First-principles data

Q: What does DFT-PBEsol give for Ni<sub>2</sub>AuCuIn<sub>8</sub> [P422] (applied [001]–[110] shear of +0.75%)?
A: The density of states within about 0.4 eV of the Fermi energy is 0.421 states/eV per atom, the strain-induced change in total energy is 0.059 meV/atom and the τ<sub>shear</sub> is 0.121 GPa.

Task: estimate the revPBE0 result for Rb4CuAgP2 [C2/m] (C2/m order with 33% unlike pairs) (remark: doubtful: it includes the strain energy of another functional's geometry).
Answer: ΔE relative to the C2/m ordered structure (100% unlike pairs) 0.581 meV/atom

Task: estimate the hybrid DFT (HSE06) result for BaLiBi [P6<sub>3</sub>/mmc].
Answer: calculated energy band gap 1.0 eV

Task: estimate the HSE03 result for Y<sub>5</sub>CoHg<sub>4</sub> [P4/mmm].
Answer: net magnetic moment μ 0.1 μB per atom

Q: What does DFT (r2SCAN) give for TlSe-type In<sub>0.5</sub>Ga<sub>0.5</sub>Te (-2% equibiaxial strain in (100))?
A: The cell volume per atom is 30 Å^3/atom.

Q: What does r2SCAN+rVV10 give for CTe<sub>2</sub> [Ibam] (initial space group C2/c)?
A: The calculated smallest valence-to-conduction band gap at the same k-point is 0.345 eV.

Task: estimate the PET-OMAD-S (machine-learned potential) result for SrAuPb<sub>2</sub>Ge [I4mm].
Answer: isotropic shear modulus μ (Hill approximation) 7.03 GPa, E<sub>VRH</sub> 20.15 GPa, stiffness matrix element C11 57.37 GPa, stiffness matrix element C12 55.40 GPa, stiffness matrix element C13 39.76 GPa and stiffness matrix element C33 69.25 GPa

Q: What does DFT-PBEsol give for KAlO2 [Pbca] (-0.8% biaxial strain in the (001) plane)?
A: The cell volume per atom is 14 Å^3/atom.
In experiments on unstrained KAlO2 (Pbca), the volume is 14.35 Å³/atom (diffraction).

Task: estimate the DFT-PBEsol result for SrCd2Bi2 [P-3m1].
Answer: ΔH<sub>f</sub> -0.4 eV atom⁻¹

Task: estimate the DFT (r2SCAN) result for ordered Sn<sub>0.375</sub>Ge<sub>0.625</sub>S [Cm] (ordered Cm structure with 12% unlike-atom pairs) (remark: doubtful: it includes the strain energy of another functional's geometry).
Answer: ΔH<sub>f</sub> -0.2 eV atom⁻¹

Q: What does DFT-PBEsol give for MgSc2S4 [Fd-3m] (+1.5% uniaxial strain along [001])?
A: The theoretical density is 2.709 g/cc, the mean nearest-neighbor separation is 2.476 Å, the minimum distance from Sc to its nearest neighbors is 2.563 Å, the longest Sc–X distance (X = first-shell neighbor) is 2.574 Å and the mean strain normal to the load axis is -0.611 %.

Task: estimate the GW (G0W0@HSE06) result for CuCdHgGaTe4 [I-4].
Answer: calculated energy band gap 1.1 eV